Computed values

orthorhombic BaPbZr₂O₆ in Amm2, No. 38 by MACE-MPA-0 (machine-learned potential) (remark: without LO-TO splitting) => highest phonon wavenumber at q = 0 (without LO–TO splitting) 701 cm-1
trigonal ordered AlTe₀.₅Se₀.₂₅S₀.₂₅ in P3m1, No. 156, on the lattice of Ga4Te2SeS by PET-OMAD-S+D3(BJ) (machine-learned potential) (remark: without LO-TO splitting) => highest phonon wavenumber at q = 0 (without LO–TO splitting) 458 cm-1
2H-Si₀.₅Ge₀.₅, +3.6% biaxial strain in the (0001) plane by DFT (PBEsol) (remark: without LO-TO splitting) => highest phonon wavenumber at q = 0 (without LO–TO splitting) 383 cm-1; vs experiment: Si0.5Ge0.5 (diamond-type random alloy, Fd-3m): highest zone-centre phonon = 490 cm⁻¹ (film, 300 K, Raman scattering)
trigonal Y₃GaN₄ in P3m1, No. 156, at 8 GPa by DFT (PBE) (remark: without LO-TO splitting) => highest phonon wavenumber at q = 0 (without LO–TO splitting) 639 cm-1
orthorhombic Ni₂GeNb in Pmmn, No. 59 by MACE-MPA-0 (machine-learned potential) (remark: without LO-TO splitting) => highest phonon wavenumber at q = 0 (without LO–TO splitting) 282 cm-1
cubic Fe₂RuCd in Fm-3m, No. 225 by SevenNet-l3i5 (machine-learned potential) (remark: without LO-TO splitting) => highest phonon wavenumber at q = 0 (without LO–TO splitting) 172 cm-1
orthorhombic Ag₃Cu₃Sn₂ in Amm2, No. 38 by SevenNet-0 (machine-learned potential) (remark: without LO-TO splitting) => highest phonon wavenumber at q = 0 (without LO–TO splitting) 172 cm-1
tetragonal ZrO₂ (zirconium oxide) in P4₂/nmc, No. 137, -1% uniaxial strain along [110] by DFT (PBEsol) (remark: without LO-TO splitting) => highest phonon wavenumber at q = 0 (without LO–TO splitting) 646 cm-1; vs experiment: unstrained ZrO2 (tetragonal, P42/nmc): highest zone-centre phonon = 648 cm⁻¹ (powder, Raman spectroscopy)
γ-Ba₄Ta₂O₉ in P6₃/m, No. 176, +2.4% biaxial strain in the (0001) plane by PET-OMAD-S (machine-learned potential) (remark: without LO-TO splitting) => highest phonon wavenumber at q = 0 (without LO–TO splitting) 758 cm-1
hexagonal Na₂Pt in P6₃/mmc, No. 194, +0.5% biaxial strain in the (10-10) plane by DFT (PBE) (remark: without LO-TO splitting) => highest phonon wavenumber at q = 0 (without LO–TO splitting) 217 cm-1
monoclinic Li₅SbO₅ in C2/m, No. 12, -3% uniaxial strain along [001] by DFT (PBEsol) (remark: without LO-TO splitting) => highest phonon wavenumber at q = 0 (without LO–TO splitting) 708 cm-1
rhombohedral ordered In₀.₅Ga₀.₅As in R-3m, No. 166, on the lattice of InGaTe2 by DFT (PBEsol) (remark: without LO-TO splitting) => highest phonon wavenumber at q = 0 (without LO–TO splitting) 80 cm-1
rhombohedral HfSi₅N₈ in R-3m, No. 166 by GFN1-xTB (tight binding) (remark: without LO-TO splitting) => highest phonon wavenumber at q = 0 (without LO–TO splitting) 759 cm-1
rhombohedral MoSTe in R3m, No. 160 by PBE+D3(BJ) (remark: without LO-TO splitting) => highest phonon wavenumber at q = 0 (without LO–TO splitting) 414 cm-1
rhombohedral ScInO₃ in R-3, No. 148, +0.5% biaxial strain in the (0001) plane by DFT (PBEsol) (remark: without LO-TO splitting) => highest phonon wavenumber at q = 0 (without LO–TO splitting) 597 cm-1
tetragonal RbAgO in P4/nmm, No. 129 by MACE-MPA-0 (machine-learned potential) (remark: without LO-TO splitting) => highest phonon wavenumber at q = 0 (without LO–TO splitting) 543 cm-1
3C-silicon carbide, -1.5% uniaxial strain along [001], other dimensions held by PET-OMAD-S (machine-learned potential) (remark: without LO-TO splitting) => highest phonon wavenumber at q = 0 (without LO–TO splitting) 798 cm-1; vs experiment: unstrained SiC (3C (zinc blende), F-43m): highest zone-centre phonon = 797.5 cm⁻¹ (292 K, FTIR reflectance)
orthorhombic GeTi₃O₈ in C222, No. 21 by DFT (PBEsol) (remark: without LO-TO splitting) => highest phonon wavenumber at q = 0 (without LO–TO splitting) 806 cm-1
hexagonal TiSiC₂ in P6₃mc, No. 186, +3% biaxial strain in the (0001) plane by DFT (LDA) (remark: without LO-TO splitting) => highest phonon wavenumber at q = 0 (without LO–TO splitting) 791 cm-1
hcp copper in P6₃/mmc, No. 194, -2% biaxial strain in the (0001) plane by GFN1-xTB (tight binding) (remark: without LO-TO splitting) => highest phonon wavenumber at q = 0 (without LO–TO splitting) 141 cm-1
trigonal AuCu₅Sn₆ in P-3m1, No. 164 by PET-OMat-S (machine-learned potential) (remark: without LO-TO splitting) => highest phonon wavenumber at q = 0 (without LO–TO splitting) 218 cm-1
cubic LuYOsAu in F-43m, No. 216 by DFT (PBEsol) (remark: without LO-TO splitting) => highest phonon wavenumber at q = 0 (without LO–TO splitting) 177 cm-1
monoclinic ZrSi₅N₈ in Pm, No. 6 by PET-OMAD-S+D3(BJ) (machine-learned potential) (remark: without LO-TO splitting) => highest phonon wavenumber at q = 0 (without LO–TO splitting) 1097 cm-1
tetragonal ordered HgS₀.₅Te₀.₅ in P-4m2, No. 115 by PBE+D3 (remark: without LO-TO splitting) => highest phonon wavenumber at q = 0 (without LO–TO splitting) 210 cm-1